{"compound": "MgHgZnCdTe4", "space_group": "Cm", "method": "DFT (PBEsol)", "directionally averaged hole effective mass (harmonic mean) [m_0]": 0.180, "G_Hill [GPa]": 14.50, "Young's modulus E in the Hill approximation [GPa]": 38.93, "maximum zone-centre vibrational frequency of the computational cell [1/cm]": 256.1, "MgHgZn₂Te₄–MgHgCd₂Te₄ mixing energy (Cm endmembers as reference) [meV atom⁻¹]": 4.830, "Poisson's ratio (Hill)": 0.343}
{"compound": "orthorhombic TiNb₅ intermetallic", "space_group": "#65", "system": "at 5 GPa", "method": "SevenNet-l3i5 (machine-learned potential)", "remark": "without LO-TO splitting", "ω_max(Γ) [1/cm]": 205}
{"compound": "rhombohedral Zn₂BiSbO₆", "space_group": "#148", "method": "r2SCAN+rVV10", "electron band mass [m_0]": 0.35}
{"compound": "orthorhombic HfGaZn intermetallic", "space_group": "#74", "method": "HISS", "computed E_gap [eV]": 0.00}
{"compound": "tetragonal cesium potassium platinum hydride Cs₃KPt₂H₄", "space_group": "#115", "method": "PET-OMAD-S (machine-learned potential)", "mean atomic volume [Å3/atom]": 27.5}
{"compound": "kesterite Cu2CdGeSe4", "space_group": "I-4", "method": "r2SCAN meta-GGA", "crystal density [g/cc]": 5.624, "avg. NN distance rNN [Å]": 2.437, "unit cell dimension a [Å]": 5.693, "unit-cell parameter c [Å]": 11.44, "average distance from the Cd site to its 4 nearest neighbors [Å]": 2.635, "observed": "Cu2CdGeSe4 (stannite, I-42m): density 5.707 g/cm³ (300 K, X-ray)"}
{"compound": "zinc blende indium(III) phosphide", "method": "PET-OMat-S (machine-learned potential)", "directionally averaged lattice thermal conductivity κL at 300 K [W/mK]": 64.35, "average lattice thermal conductivity of the isotopically pure crystal at 300 K [W/mK]": 64.96, "observed": "thermal conductivity 0.68 W/(cm K) (300 K, n-type)"}
{"compound": "zinc blende boron phosphide", "space_group": "#216", "system": "+1.5% shear strain between [001] and [110]", "method": "HSE06+BSE", "n_BSE(589 nm)": 3.221, "observed": "unstrained BP (F-43m): refractive index 3 (at 632.8 nm, 298 K, Brewster angle)"}
{"compound": "tetragonal rhodium platinum indium boride Rh₂PtInB", "space_group": "#123", "system": "on the lattice of Rh2NiInB", "method": "DFT (PBEsol)", "remark": "doubtful: the average over energy may be far from the value at the Fermi level itself, and can even change the other way", "density of electronic states g(E) within roughly 0.2 eV on either side of the Fermi level [states/eV per atom]": 0.206}
{"compound": "tetragonal cadmium thiogallate (CdGa₂S₄)", "space_group": "#82", "system": "on the lattice of CoGa2S4", "method": "r2SCAN meta-GGA", "remark": "doubtful: two programs disagree under PBEsol", "avg. NN distance rNN [Å]": 2.288}
{"compound": "monoclinic RbKTl₂BrCl₃", "space_group": "#6", "method": "r2SCAN meta-GGA", "unit cell dimension a [Å]": 7.986, "lattice parameter b [Å]": 4.601, "unit-cell parameter c [Å]": 8.008, "crystal density [g/cc]": 4.310, "avg. NN distance rNN [Å]": 3.214, "lattice parameter β (conventional cell) [deg]": 109.6}
{"compound": "Mg2Pb2SSe3", "space_group": "P3m1", "method": "HSE06 hybrid DFT", "mean atomic volume [Å3/atom]": 31.3}
{"compound": "tetragonal Rh₅Pt intermetallic", "space_group": "#123", "method": "DFT (PBEsol)", "remark": "without LO-TO splitting", "ω_max(Γ) [1/cm]": 242}
{"compound": "trigonal zinc tungsten fluoride ZnWF₆", "space_group": "#149", "method": "MS-PBEl", "remark": "doubtful: a missing or small moment may come from starting with too little spin, or none", "E_f [eV per atom]": -1.98}
{"compound": "tetragonal TaPd intermetallic", "space_group": "#123", "method": "SevenNet-l3i5 (machine-learned potential)", "stiffness matrix element C44 [GPa]": 66.91, "Poisson's ratio (Hill)": 0.398, "longitudinal wave speed cL in a polycrystal [km s⁻¹]": 4.287, "transverse elastic wave velocity in the polycrystal [km s⁻¹]": 1.767, "Debye temperature derived from elastic moduli [K]": 234.0}
{"compound": "monoclinic BeZn₄Se₂Te₃", "space_group": "#8", "method": "MACE-MPA-0 (machine-learned potential)", "mean atomic volume [Å3/atom]": 25.8}
{"compound": "orthorhombic iron nickel cobalt germanide FeNiCo₂Ge₈", "space_group": "#71", "method": "r2SCAN+rVV10", "mean atomic volume [Å3/atom]": 16.6}
{"compound": "tetragonal Rh₂PtAl₃ intermetallic", "space_group": "#123", "system": "on the lattice of Rh2CuAl3", "method": "r2SCAN meta-GGA", "density of electronic states g(E) within roughly 0.2 eV on either side of the Fermi level [states/eV per atom]": 0.425, "direction-averaged Drude plasma frequency [eV]": 5.564, "unscreened plasma energy in the basal plane [eV]": 5.377, "Drude plasma frequency for light polarized along c [eV]": 5.920, "ρ × λ (directional average) [10⁻¹⁶ Ω m²]": 10.47, "bulk resistivity × MFP, basal plane [10⁻¹⁶ Ω m²]": 11.76}
{"compound": "trigonal chromium molybdenum vanadium nitride Cr₂MoVN₄", "space_group": "#156", "system": "+0.8% biaxial strain in the (0001) plane", "method": "r2SCAN meta-GGA", "remark": "without LO-TO splitting", "ω_max(Γ) [1/cm]": 630}
{"compound": "Ba2GeI6", "space_group": "R-3m", "method": "DSH", "remark": "doubtful: the k-mesh, or the interpolation on it, may be too coarse", "computed E_gap [eV]": 3.50}
{"compound": "TaNbCo2Ge2", "space_group": "P-4m2", "method": "DFT-LDA", "direction-averaged optical dielectric constant": 20.94, "long-wavelength index of refraction (isotropic average)": 4.576}
{"compound": "monoclinic Sc₃Hf₂ZrNi₆ intermetallic", "space_group": "#12", "method": "SCAN+rVV10", "density of electronic states g(E) within roughly 0.4 eV on either side of the Fermi level [states/eV per atom]": 0.765}
{"compound": "hexagonal TiNbAl intermetallic", "space_group": "#194", "method": "HSE06 hybrid DFT", "mean atomic volume [Å3/atom]": 16.5}
{"compound": "monoclinic CaBa₄Se₃S₂", "space_group": "#8", "system": "on the lattice of CaPb4Se3S2", "method": "r2SCAN meta-GGA", "frequency of the lowest Γ-point optical mode (negative values denote imaginary frequencies) [1/cm]": 53.90, "direction-averaged optical dielectric constant": 5.246, "long-wavelength index of refraction (isotropic average)": 2.291}
{"compound": "trigonal Sc₂AlGaW₂O₁₂", "space_group": "#147", "method": "r2SCAN meta-GGA", "electron band mass [m_0]": 1.55}
{"compound": "rhombohedral BaMg₂As₂O₈", "space_group": "#148", "system": "at 1.5 GPa", "method": "r2SCAN meta-GGA", "frequency of the lowest Γ-point optical mode (negative values denote imaginary frequencies) [1/cm]": 88.36, "direction-averaged optical dielectric constant": 3.027, "long-wavelength index of refraction (isotropic average)": 1.740, "ne − no": -0.018}
{"compound": "orthorhombic Mo₄GeSi₇", "space_group": "#25", "method": "SevenNet-l3i5 (machine-learned potential)", "E_f [eV per atom]": -0.45}
{"compound": "orthorhombic FeCo₃Ni₂Zn₂N₂", "space_group": "#69", "method": "HSE06 hybrid DFT", "density of electronic states g(E) within roughly 0.4 eV on either side of the Fermi level [states/eV per atom]": 0.168, "near-EF spin polarization [%]": -29.92, "maximum atom-resolved spin moment [Bohr magnetons]": 2.833}
{"compound": "orthorhombic tantalum titanium carbide TaTiC₂", "space_group": "#59", "method": "WC", "density of electronic states g(E) within roughly 0.2 eV on either side of the Fermi level [states/eV per atom]": 0.289}
{"compound": "trigonal Al₃PBi₂", "space_group": "#156", "method": "SevenNet-l3i5 (machine-learned potential)", "incompressibility [GPa]": 47}
{"compound": "calcium ferrite-type strontium indate", "system": "-0.8% biaxial strain in the (001) plane", "method": "HSE06 hybrid DFT", "computed E_gap [eV]": 3.56, "observed": "unstrained SrIn2O4 (orthorhombic, Pnma): band gap 3.67 eV (powder, diffuse reflectance)"}
{"compound": "orthorhombic manganese metasilicate (MnSiO₃)", "space_group": "#51", "method": "rVV10", "remark": "not the ground state", "G_Hill [GPa]": 24.35, "Young's modulus E in the Hill approximation [GPa]": 64.69, "maximum atom-resolved spin moment [Bohr magnetons]": 4.181, "Poisson's ratio (Hill)": 0.328}